DFT results

[WC] (100) IrPt₂B₂ surface in C2/m, slab thickness = 12.1 Å (remark: doubtful: it includes the strain energy of another functional's geometry): surface energy = 2.0 J/m²
[DFT-r2SCAN] (101) RuNi₂Ga₃ surface in P4/mmm, slab thickness = 8.4 Å: mean nearest-neighbour distance = 2.439 Å, slab thickness d between the centres of the outermost atoms = 7.292 Å, minimum interatomic distance = 2.349 Å
[MACE-MPA-0+D3(BJ) (machine-learned potential)] SrI₂ in R3̄m, two-dimensional (2D) nanosheet, 3L: cleavage energy E_cl = 0.2 J/m²
[DFT (LDA)] Au2Bi3 in P63/mmc, (0001) surface, 13.3 Å film: work function φ = 4.2 eV
[r²SCAN+rVV10] (010) Hf₆CoPd₂ surface in Amm2, slab thickness = 6.9 Å (remark: doubtful: it includes the strain energy of another functional's geometry): surface energy = 1.9 J/m²
[optB88-vdW] SnS₂ in R3̄m, vanadium on the Sn site (site 2 of 2), 1 out of 12 (remark: doubtful: the moment doesn't fit the electron count, so bands are partly filled on this k-mesh): M_tot per cell = 0.778 Bohr magnetons, max. atomic spin moment m_s = 0.754 Bohr magnetons
[DFT-PBEsol] (101̄0) SrZnO₂ surface in P3₁21, slab thickness = 11.4 Å: calculated band gap = 2.1 eV; vs measured: SrZnO2 (Pnma): band gap 3.95 eV (nanostructure, optical absorption edge)
[HISS] Ti4MnIr, (110) film, about 8 Å thick, with Co for the outermost Ir: average DOS within approximately ±0.2 eV of the Fermi level = 0.429 states/eV per atom
[PET-MAD-S 1.6 (machine-learned potential)] Ag₄Zn in C2/m, Cu on the Zn site (CuZn), 1 out of 7: substitutional energy = 0.3 eV
[PBEsol+DMFT] L21 MnCo₂Al, Cu on the Co site (CuCo), 25% Cu doping: long-time d-shell moment in the paramagnet (maximum over sites) = 3.244 Bohr magnetons, maximum short-time (τ = 0) d-shell moment = 3.458 Bohr magnetons
[DFT-PBEsol] BeCdSe₂ in I4̄2d, neutral Be monovacancy (VBe), periodic cell with 32 atoms: calculated largest energy gap near the Fermi level = 1.684 eV, calculated electronic gap between occupied and empty levels = 0.000 eV
[DFT (LDA)] (100) Ca₃Ag₂Zn surface in Cmmm, slab thickness = 12.8 Å (remark: doubtful: it includes the strain energy of another functional's geometry): surface energy = 0.8 J/m²